Simulation summary

## Mg3Sb2 in P-3m1
GW (G0W0@PBEsol) results
calculated VBM–CBM gap: 0.6 eV
measured: band gap 0.82 eV (0 K)

## rock-salt MgS in Fm-3m
r²SCAN results
mean atomic volume: 18 Å^3/atom
measured: volume 17.61 Å³/atom (diffraction)

## trigonal SnSSe in P3m1, +1.6% biaxial (0001) strain at constant perpendicular cell length
r2SCAN+rVV10 results
calculated lowest direct bandgap: 1.075 eV

## SnGeBi4Te8, 2D sheet, isotropic in-plane strain of +3.6%
revTPSS results
ionisation energy: 5.2 eV